Calculated properties

r2SCAN+rVV10 run on HgGa4As4Se (R3m) finished: bulk modulus = 70 GPa
r²SCAN run on AgPt3F18 (R-3) finished: theoretical band gap = 0.00 eV
r²SCAN run on AcMgNi4 (F-43m) finished: shear modulus = 37 GPa, Young's modulus = 101 GPa
HSE06 run on Tl3NbS4 (I-43m) finished: theoretical band gap = 3.13 eV; vs lab value: band gap 2.58 eV
the study of doping limits (r2SCAN+rVV10, against HSE06's band edges) run on InSiSe3 (R-3) finished: p-type doping limit above the valence-band top = 0.22 eV, n-type doping limit below the conduction-band bottom = -0.40 eV, higher doping limit = 0.22 eV
r2SCAN+U run on vanadium pentoxide (C2/m) finished: volume = 12.8 Å³ per atom; vs lab value: volume 12.42 Å³/atom (diffraction)
r²SCAN run on Hf9Si8N16 (P-62m) finished: magnetic moment = 0.00 μB per atom
r²SCAN run on calcium hydride (Fm-3m) finished: theoretical band gap = 0.56 eV
r2SCAN+rVV10 run on GdSc23SbTe11S24 (Pm) (remark: the magnetic order is undecided) finished: magnetic moment = 0.13 μB per atom
r²SCAN run on Ca3SiO5 (Cm) finished: shear modulus = 52 GPa, Young's modulus = 129 GPa; vs lab value: Ca3SiO5 (phase not stated): Young's modulus 135 GPa
OFR2 run on Mo9Zn7Al20 (Fmmm) finished: density = 5.91 g/cm³, states at Fermi level = 0.19 per eV per atom
r²SCAN run on (110)-oriented Ca2As7I surface (P2_13) finished: surface energy = 0.23 J/m²
r²SCAN run on (012)-oriented K2CuVSe4 surface (Fddd) finished: surface energy = 0.19 J/m²
HSE06 run on GaVSi7O18 (P1) finished: theoretical band gap = 4.82 eV
r²SCAN run on Fe5GaB2 (I4/mcm) finished: density = 7.49 g/cm³, energy above competing phases = 56 meV/atom, cohesive energy = 4.97 eV/atom, states at Fermi level = 0.45 per eV per atom
r²SCAN run on Pt11Ge6 (C222), (041) surface finished: work function = 5.04 eV